{"compound": "ordered GaP₀.₅As₀.₅", "space_group": "P3m1", "method": "WC", "cell volume per atom [Å^3/atom]": 21.8}
{"compound": "1T-VSe2", "space_group": "P-3m1", "system": "-2% uniaxial strain along [0001]", "method": "HSE06+D3(BJ)", "cell volume per atom [Å^3/atom]": 18.7}
{"compound": "alpha-titanium", "system": "uniaxially strained by -1% along [112̄0]", "method": "HSE06", "cell volume per atom [Å^3/atom]": 17.1, "experiment": "unstrained Ti (P63/mmc): volume = 17.66 Å³/atom (diffraction)"}
{"compound": "Cu₂TiSi", "space_group": "F4̄3m", "method": "SevenNet-0 (machine-learned potential)", "cell volume per atom [Å^3/atom]": 13.4}
{"compound": "ordered InAs₀.₈Sb₀.₂", "space_group": "R3m", "system": "under 2 GPa pressure", "method": "PET-OMAD-S (machine-learned potential)", "cell volume per atom [Å^3/atom]": 28.4}
{"compound": "cubic double perovskite barium zinc tungstate", "method": "PET-OMAD-S (machine-learned potential)", "cell volume per atom [Å^3/atom]": 13.3, "experiment": "volume = 13.37 Å³/atom (diffraction)"}
{"compound": "CuSn", "space_group": "Cmcm", "method": "LDA", "cell volume per atom [Å^3/atom]": 17.5, "experiment": "CuSn (P63/mmc): volume = 19.33 Å³/atom (diffraction)"}
{"compound": "AuKSi₂", "space_group": "P4/mmm", "method": "HSE06", "cell volume per atom [Å^3/atom]": 42.8}